Relaxed structures from a DFT study of Si on O's site in Ga2O3 (C2/m); threefold (two tetrahedral Ga neighbors) O site, neutral, Si relaxed off the site

They can include metastable forms, forms that only their symmetry keeps from distorting, and reference structures, such as a clean host or a free molecule. Many lattices were held, and may come from another functional.

A supercell with the defect (36 Ga, 53 O and 1 Si atoms), relaxed in r2SCAN:
90
Lattice="0 9.1397 0 7.5287 4.5699 -5.651 -10.8849 0 -5.6579" pbc="T T T"
O -3.612 9.139 -9.953
O -3.633 6.092 -9.936
O -3.632 12.185 -9.937
Ga -2.652 4.569 -9.629
Ga -2.641 7.615 -9.641
Ga -2.641 10.662 -9.641
O -5.911 4.569 -9.129
O 0.109 6.13 -9.108
O -5.845 7.651 -9.065
O 0.122 9.141 -9.125
O -5.844 10.628 -9.065
O 0.106 12.15 -9.111
O -2.23 7.624 -7.854
O -2.231 10.652 -7.854
O -2.238 4.568 -7.843
Ga 0.634 9.142 -7.353
Ga -5.481 4.569 -7.341
Ga 0.629 6.184 -7.33
Ga -5.452 7.63 -7.291
Ga -5.451 10.648 -7.29
Ga 0.631 12.102 -7.335
O 1.703 7.702 -7.112
O 1.701 10.583 -7.111
O -4.492 3.052 -7.016
Ga 3.964 4.569 -6.991
O -4.493 6.088 -7.016
O -4.477 9.139 -6.906
Ga -8.663 1.518 -6.7
Ga -2.6 3.034 -6.706
Ga -8.683 4.568 -6.69
Ga -2.6 6.103 -6.705
Ga -8.664 7.62 -6.7
Ga 3.604 7.637 -6.684
Ga -2.563 9.138 -6.683
Ga 3.603 10.642 -6.684
Si 1.826 4.572 -6.388
O -6.795 1.506 -5.99
O -0.769 2.993 -6
O -6.802 4.569 -6.018
O 5.583 4.569 -6.029
O -0.771 6.143 -5.998
O -6.795 7.632 -5.991
O 5.551 7.646 -5.997
O -0.679 9.138 -6.013
O 5.551 10.633 -5.998
O -8.862 3.046 -5.329
O -2.793 4.569 -5.278
O -8.863 6.092 -5.331
O -2.756 7.638 -5.282
O -8.864 9.14 -5.311
O 3.461 9.139 -5.294
O -2.756 10.641 -5.284
O 3.526 6.328 -5.198
O 3.526 11.951 -5.198
Ga -0.94 4.568 -4.673
O 1.363 4.566 -4.659
Ga -6.991 3.052 -4.615
Ga -6.992 6.088 -4.616
Ga 5.351 6.131 -4.584
Ga -0.843 7.613 -4.612
Ga -7.006 9.14 -4.556
Ga 5.358 9.14 -4.608
Ga -0.841 10.664 -4.615
Ga 5.352 12.147 -4.584
O -5.094 3.047 -4.268
O -5.095 6.091 -4.268
O 1.086 7.621 -4.302
O 1.087 10.653 -4.302
Ga -4.076 1.546 -3.988
Ga 2.184 2.946 -3.965
Ga 2.184 6.189 -3.966
Ga -4.078 7.593 -3.987
O -5.107 9.14 -4.049
Ga 2.1 9.137 -4.023
Ga -4.106 4.569 -3.943
O -1.05 3.088 -3.475
O -1.051 6.049 -3.475
O -1.158 9.139 -3.441
O -3.349 1.656 -2.298
O -3.351 7.483 -2.297
O 2.588 3.055 -2.206
O -3.51 4.569 -2.21
O 2.589 6.082 -2.206
O 2.555 9.138 -2.228
Ga -0.694 3.058 -1.675
Ga -0.694 6.081 -1.675
Ga -0.588 9.14 -1.69
O 0.34 4.569 -1.465
O 0.332 1.548 -1.403
O 0.332 7.592 -1.404

A supercell with the defect (64 Ga, 95 O and 1 Si atoms), relaxed in r2SCAN:
160
Lattice="0 -12.1863 0 10.8849 0 5.6579 -2.7817 -6.0931 11.3065" pbc="T T T"
O -0.273 -10.66 1.371
O -0.258 -7.604 1.373
O -0.258 -4.583 1.373
O -0.273 -1.526 1.371
Ga 0.714 -12.186 1.671
Ga 0.72 -9.133 1.659
Ga 0.744 -6.093 1.671
Ga 0.719 -3.054 1.659
O 3.521 -10.621 2.195
O 3.537 -7.595 2.184
O 3.536 -4.591 2.184
O 3.521 -1.565 2.196
O 1.153 -9.13 3.446
O 1.152 -3.056 3.446
O 1.137 -12.186 3.456
O 1.187 -6.093 3.456
Ga 4.006 -10.553 3.982
Ga 4.013 -7.567 3.962
Ga 4.013 -4.62 3.962
Ga 4.006 -1.635 3.983
O 5.063 -9.022 4.208
O 5.063 -3.166 4.208
Ga 7.316 -12.187 4.312
O 5.052 -6.094 4.266
Ga 0.772 -13.724 4.595
Ga 0.773 -10.649 4.595
Ga 6.963 -9.106 4.622
Ga 0.812 -7.611 4.617
Ga 6.968 -6.093 4.621
Ga 0.812 -4.575 4.616
Ga 6.964 -3.081 4.622
Si 5.18 -12.187 4.926
O 2.601 -13.763 5.318
O 8.936 -12.186 5.277
O 2.601 -10.61 5.318
O 8.898 -9.098 5.31
O 2.697 -7.608 5.296
O 8.878 -6.093 5.309
O 2.697 -4.578 5.296
O 8.898 -3.088 5.31
O 0.582 -12.186 6.01
O 0.616 -9.113 6.026
O 6.808 -7.572 6.017
O 0.65 -6.093 6.022
O 6.808 -4.615 6.017
O 0.616 -3.073 6.026
O 6.878 -10.412 6.112
O 6.878 -1.775 6.113
Ga 2.42 -12.186 6.64
O 4.717 -12.186 6.658
Ga 8.708 -10.619 6.721
Ga 2.521 -9.138 6.695
Ga 8.712 -7.603 6.704
Ga 2.531 -6.093 6.7
Ga 8.711 -4.584 6.704
Ga 2.52 -3.048 6.695
Ga 8.708 -1.566 6.72
O -1.699 -13.72 7.025
O -1.699 -10.652 7.025
O 4.444 -9.129 7.017
O -1.701 -7.603 7.048
O 4.437 -6.093 7.033
O -1.702 -4.583 7.048
O 4.443 -3.057 7.017
Ga -0.711 -15.245 7.331
Ga 5.542 -13.811 7.348
Ga -0.738 -12.186 7.328
Ga 5.543 -10.561 7.347
Ga -0.71 -9.128 7.331
Ga 5.452 -7.604 7.294
Ga -0.684 -6.093 7.324
Ga 5.452 -4.582 7.295
O 2.274 -13.671 7.849
O 8.323 -12.186 7.834
O 2.275 -10.702 7.849
O 8.388 -9.099 7.895
O 2.187 -7.619 7.866
O 8.347 -6.093 7.873
O 2.187 -4.567 7.866
O 8.389 -3.087 7.895
O -0.176 -15.226 9.09
O 5.9 -13.695 9.117
O -0.191 -12.186 9.079
O 5.899 -10.677 9.116
O -0.175 -9.146 9.09
O 5.909 -7.62 9.081
O -0.206 -6.093 9.102
O 5.909 -4.566 9.081
Ga 2.669 -13.707 9.642
Ga 8.771 -12.186 9.622
Ga 2.669 -10.665 9.643
Ga 2.657 -7.614 9.64
Ga 8.793 -6.093 9.648
Ga 2.657 -4.571 9.64
Ga 8.803 -9.119 9.669
Ga 8.803 -3.068 9.669
O 3.655 -15.235 9.924
O 9.762 -13.707 9.936
O 3.674 -12.186 9.895
O 9.762 -10.666 9.936
O 3.655 -9.137 9.925
O 9.793 -7.601 9.972
O 3.645 -6.093 9.976
O 9.793 -4.585 9.972
Ga -0.57 -13.705 10.245
Ga -0.57 -10.667 10.245
Ga 5.569 -6.093 10.238
Ga -0.541 -16.747 10.262
Ga 5.56 -15.244 10.268
Ga 5.557 -12.186 10.305
Ga 5.56 -9.128 10.267
Ga -0.541 -7.626 10.262
O 7.442 -15.239 10.948
O 1.329 -13.705 10.937
O 7.446 -12.186 10.947
O 1.329 -10.667 10.938
O 7.442 -9.133 10.948
O 1.337 -16.764 10.964
O 1.337 -7.607 10.965
O 7.444 -6.093 10.951
O -0.735 -15.221 11.641
O -0.733 -12.186 11.633
O -0.735 -9.151 11.641
O 5.389 -7.609 11.647
O 5.389 -4.577 11.647
O 5.388 -13.713 11.672
O 5.388 -10.659 11.672
O -0.735 -6.093 11.663
Ga 1.144 -15.217 12.346
Ga 1.152 -12.186 12.328
Ga 1.143 -9.155 12.347
Ga 7.282 -13.712 12.358
Ga 7.282 -10.661 12.357
Ga 7.278 -7.613 12.36
Ga 1.129 -6.093 12.398
Ga 7.278 -4.574 12.361
O 3.054 -15.217 12.672
O 3.064 -12.186 12.676
O 3.054 -9.156 12.672
O 3.047 -6.093 12.857
Ga 4.06 -16.725 12.955
Ga 4.06 -13.704 13.001
Ga 4.06 -10.668 13.001
Ga 4.06 -7.648 12.955
O 6.957 -15.23 13.504
O 6.938 -12.187 13.509
O 6.956 -9.143 13.503
O 6.928 -6.094 13.532
O 4.73 -16.623 14.667
O 4.73 -7.75 14.667
O 4.579 -13.688 14.757
O 4.579 -10.685 14.757
Ga 7.406 -15.223 15.284
Ga 7.406 -12.186 15.291
Ga 7.405 -9.149 15.284
Ga 7.524 -6.093 15.279
O 8.442 -16.729 15.574
O 8.419 -13.704 15.55
O 8.419 -10.668 15.55
O 8.442 -7.644 15.573

A supercell with the defect (36 Ga, 53 O and 1 Si atoms), relaxed in HSE06:
90
Lattice="0 9.1259 0 7.529 4.563 -5.6313 -10.8985 0 -5.6559" pbc="T T T"
O -3.633 6.084 -9.927
O -3.611 9.125 -9.944
O -3.632 12.167 -9.928
Ga -2.662 4.563 -9.62
Ga -2.65 7.605 -9.633
Ga -2.65 10.646 -9.633
O -5.89 4.563 -9.115
O 0.136 6.119 -9.087
O -5.827 7.641 -9.051
O 0.149 9.127 -9.106
O -5.826 10.611 -9.05
O 0.133 12.133 -9.09
O -2.244 7.613 -7.851
O -2.244 10.637 -7.851
O -2.254 4.562 -7.839
Ga -5.47 4.563 -7.33
Ga 0.637 6.176 -7.312
Ga -5.443 7.62 -7.28
Ga 0.649 9.128 -7.337
Ga -5.443 10.632 -7.28
Ga 0.638 12.081 -7.316
O 1.702 7.688 -7.09
O 1.702 10.568 -7.089
O -4.491 3.046 -7.006
Ga 3.979 4.564 -6.982
O -4.491 6.08 -7.006
O -4.474 9.126 -6.901
Ga -8.664 1.516 -6.701
Ga -2.597 3.029 -6.704
Ga -8.682 4.562 -6.692
Ga -2.598 6.096 -6.704
Ga -8.664 7.609 -6.701
Ga 3.609 7.624 -6.671
Ga -2.559 9.125 -6.679
Ga 3.609 10.629 -6.671
Si 1.84 4.565 -6.366
O -6.796 1.505 -5.998
O -0.771 2.993 -5.995
O -6.802 4.563 -6.027
O 5.593 4.563 -6.03
O -0.773 6.131 -5.994
O -6.796 7.622 -5.999
O 5.563 7.636 -5.994
O -0.675 9.126 -6.015
O 5.563 10.617 -5.994
O -8.858 3.041 -5.321
O -2.793 4.563 -5.263
O -8.859 6.083 -5.322
O -2.75 7.628 -5.273
O -8.861 9.126 -5.301
O 3.471 9.126 -5.274
O -2.75 10.625 -5.274
O 3.542 6.327 -5.177
O 3.542 11.925 -5.177
Ga -0.953 4.563 -4.659
Ga -6.988 3.047 -4.613
O 1.386 4.56 -4.643
Ga -6.989 6.08 -4.614
Ga 5.363 6.126 -4.57
Ga -0.834 7.601 -4.606
Ga -7.003 9.127 -4.554
Ga 5.37 9.126 -4.597
Ga -0.833 10.651 -4.608
Ga 5.364 12.126 -4.57
O -5.09 3.042 -4.272
O -5.09 6.083 -4.272
O 1.098 7.61 -4.297
O 1.098 10.639 -4.296
O -5.098 9.127 -4.065
Ga -4.079 1.544 -3.996
Ga 2.193 2.94 -3.964
Ga 2.193 6.184 -3.964
Ga -4.08 7.583 -3.995
Ga 2.102 9.125 -4.02
Ga -4.114 4.563 -3.944
O -1.028 3.085 -3.467
O -1.028 6.041 -3.467
O -1.131 9.126 -3.438
O -3.366 1.65 -2.308
O -3.368 7.478 -2.307
O 2.581 3.05 -2.208
O -3.53 4.563 -2.215
O 2.582 6.075 -2.208
O 2.549 9.125 -2.229
Ga -0.672 3.054 -1.671
Ga -0.671 6.072 -1.671
Ga -0.569 9.126 -1.69
O 0.352 4.563 -1.453
O 0.343 1.544 -1.399
O 0.343 7.582 -1.4

A supercell with the defect (36 Ga, 53 O and 1 Si atoms), relaxed in PBEsol:
90
Lattice="0 9.148 0 7.5225 4.574 -5.6366 -10.8866 0 -5.6577" pbc="T T T"
O -3.631 6.098 -9.929
O -3.612 9.147 -9.945
O -3.631 12.196 -9.929
Ga -2.655 4.573 -9.621
Ga -2.643 7.623 -9.632
Ga -2.643 10.672 -9.633
O -5.913 4.575 -9.125
O 0.106 6.135 -9.095
O -5.853 7.657 -9.06
O 0.119 9.15 -9.113
O -5.852 10.641 -9.059
O 0.102 12.163 -9.1
O -2.218 7.63 -7.85
O -2.219 10.662 -7.851
O -2.225 4.573 -7.84
Ga -5.471 4.574 -7.339
Ga 0.645 6.182 -7.324
Ga -5.441 7.637 -7.289
Ga 0.646 9.152 -7.345
Ga -5.441 10.659 -7.288
Ga 0.647 12.123 -7.331
O 1.708 7.707 -7.108
O 1.707 10.597 -7.106
O -4.485 3.055 -7.016
Ga 3.994 4.574 -7.008
O -4.486 6.094 -7.015
O -4.472 9.148 -6.898
Ga -8.653 1.52 -6.701
Ga -2.59 3.038 -6.706
Ga -8.675 4.573 -6.691
Ga -2.592 6.108 -6.706
Ga -8.652 7.626 -6.702
Ga 3.606 7.642 -6.68
Ga -2.554 9.147 -6.686
Ga 3.606 10.655 -6.68
Si 1.863 4.578 -6.375
O -6.784 1.507 -5.988
O -0.758 2.998 -5.998
O -6.793 4.573 -6.017
O 5.597 4.574 -6.022
O -0.76 6.147 -5.996
O -6.785 7.64 -5.989
O 5.553 7.651 -5.987
O -0.67 9.147 -6.008
O 5.553 10.646 -5.987
O -8.853 3.049 -5.331
O -2.783 4.575 -5.277
O -8.855 6.098 -5.333
O -2.749 7.647 -5.285
O -8.857 9.149 -5.313
O 3.464 9.149 -5.288
O -2.749 10.652 -5.287
O 3.524 6.324 -5.199
O 3.524 11.973 -5.199
Ga -0.926 4.574 -4.669
Ga -6.982 3.055 -4.611
O 1.368 4.57 -4.644
Ga -6.983 6.094 -4.613
Ga 5.354 6.136 -4.577
Ga -0.836 7.62 -4.608
Ga -6.998 9.149 -4.554
Ga 5.359 9.149 -4.596
Ga -0.834 10.676 -4.61
Ga 5.354 12.161 -4.576
O -5.083 3.052 -4.27
O -5.084 6.096 -4.27
O 1.095 7.63 -4.298
O 1.095 10.662 -4.297
Ga -4.07 1.548 -3.992
Ga 2.189 2.946 -3.957
Ga 2.188 6.197 -3.958
Ga -4.071 7.6 -3.991
O -5.098 9.149 -4.033
Ga 2.105 9.146 -4.016
Ga -4.096 4.574 -3.943
O -1.042 3.092 -3.475
O -1.042 6.056 -3.475
O -1.158 9.149 -3.439
O -3.319 1.666 -2.311
O -3.321 7.482 -2.311
O 2.607 3.058 -2.202
O -3.492 4.574 -2.214
O 2.608 6.087 -2.203
O 2.57 9.147 -2.225
Ga -0.683 3.061 -1.676
Ga -0.684 6.087 -1.676
Ga -0.564 9.148 -1.695
O 0.349 4.574 -1.468
O 0.344 1.552 -1.405
O 0.345 7.596 -1.407
